{"compound": "PtS2", "space_group": "P-3m1", "system": "-1% uniaxial strain along [11-20]", "method": "MACE-MPA-0+D3(BJ) (machine-learned potential)", "remark": "doubtful: it relaxed to a cell whose proportions differ from the given one's by over 8%", "V/N [Å^3/atom]": 18.3, "experiment": "unstrained PtS2 (P-3m1): volume 18.26 Å³/atom (diffraction)"}
{"compound": "B1 cadmium oxide", "system": "12 GPa", "method": "TPSS", "V/N [Å^3/atom]": 12.4, "experiment": "CdO (Fm-3m) at ambient pressure: volume 12.94 Å³/atom (diffraction)"}
{"compound": "CuPt-ordered Ga2PAs", "space_group": "R3m", "method": "RPBE", "V/N [Å^3/atom]": 23.2}
{"compound": "Al6 As3 P1 Sb2", "space_group": "Pmm2, #25", "method": "MACE-MPA-0+D3(BJ) (machine-learned potential)", "V/N [Å^3/atom]": 24.1}
{"compound": "ZrNiAl-type YPdAl", "system": "-2% isotropic strain within the (11-20) plane", "method": "PBE", "V/N [Å^3/atom]": 19.8}
{"compound": "cobalt nickel fluoride CoNiF4", "space_group": "Cmmm, #65", "system": "+1.2% isotropic strain within the (001) plane", "method": "PBE", "V/N [Å^3/atom]": 11.9}
{"compound": "phosphorus triiodide (PI3)", "space_group": "P6_3, #173", "method": "PET-OMat-S+D3(BJ) (machine-learned potential)", "V/N [Å^3/atom]": 38.6}
{"compound": "ordered Sn0.5Ge0.5", "space_group": "F-43m, #216", "method": "LAK", "V/N [Å^3/atom]": 30.7}